| Formula | Space group | System | Theory | V/N [Å^3/atom] | observed |
|---|---|---|---|---|---|
| BeCdGe₂As₄ | I-4 | - | r2SCAN+rVV10 | 22.2 | - |
| HfZr₂C₃ | P-3m1 | - | r2SCAN meta-GGA | 12.9 | - |
| CuMnVO₄ | Cmcm | - | r2SCAN+U+rVV10 | 11.5 | volume = 11.67 Å³/atom (293 K, diffraction) |
| Cd₃MnS₄ | P-43m | - | HSE06 hybrid DFT | 24.7 | - |
| A15 Ti3Hg | Pm-3n | - | r2SCAN meta-GGA | 17.3 | volume = 17.44 Å³/atom (diffraction) |
| LaMnN₂ | Pmmn | - | r2SCAN meta-GGA | 13.5 | - |
| TiV₇ | R-3m | - | r2SCAN meta-GGA | 14.1 | - |
| Ag2NiF4 | P21/c | - | r2SCAN meta-GGA | 12.9 | - |
| AgCuAl₂Se₄ | I-42m | - | HSE06 hybrid DFT | 23.3 | - |
| MnCo₃Ge₂ | P-3m1 | - | r2SCAN meta-GGA | 11.7 | - |
| Nb2TcOs | Fm-3m | - | r2SCAN meta-GGA | 16.0 | - |
| BeTe | F-43m | - | r2SCAN meta-GGA | 22.6 | - |
| Cu₂CdSnSe₃S | Cm | - | HSE06+D3 | 22.9 | - |
| AgAlGeTe4 | I-4 | - | r2SCAN+rVV10 | 30.9 | - |
| PdTe₅ | P2/m | - | r2SCAN meta-GGA | 29.6 | - |
| NbCrCo | Amm2 | - | r2SCAN meta-GGA | 13.3 | - |
| c-Zr3N4 | I-43d | - | r2SCAN meta-GGA | 11.1 | volume = 10.94 Å³/atom (diffraction) |
| Li₃Ho₅S₈ | R-3m | - | r2SCAN meta-GGA | 20.0 | - |
| BaAl4S7 | Pmn21 | - | r2SCAN meta-GGA | 23.0 | volume = 22.61 Å³/atom (293 K, diffraction) |
| Gd₃MnO₇ | Cmcm | - | r2SCAN meta-GGA | 12.4 | - |
| Mn2Ti3O8 | Pmna | - | HSE06 hybrid DFT | 11.8 | - |
| CoC₆H₂O₄N₂·4H₂O | P-1 | - | r2SCAN+rVV10 | 9.0 | - |
| Sc₃CoC₄ | Immm | - | r2SCAN meta-GGA | 11.0 | volume = 11.11 Å³/atom (293 K, diffraction) |
| W₂Si | Fddd | - | r2SCAN meta-GGA | 14.4 | - |
| Rb₈Co₃O₈ | I-4 | - | r2SCAN meta-GGA | 21.0 | - |
| Fe5B2 | C2/c | - | r2SCAN meta-GGA | 9.8 | - |
| Cu₇Mn₁₁O₂₄ | P1 | - | r2SCAN+U+rVV10 | 10.3 | - |
| scheelite-type KTcO4 | I41/a | - | r2SCAN meta-GGA | 16.8 | volume = 16.99 Å³/atom (diffraction) |
| CaZr₂O₅ | C2/c | spin-unpolarized | r2SCAN meta-GGA | 13.0 | - |
| Fe₂CoAl₄ | I4/mmm | - | r2SCAN meta-GGA | 11.9 | - |
| CdP2 | Pna21 | - | HSE06 hybrid DFT | 23.5 | volume = 23.07 Å³/atom (diffraction) |
| LiBSe₂ | I-42d | - | r2SCAN meta-GGA | 17.8 | - |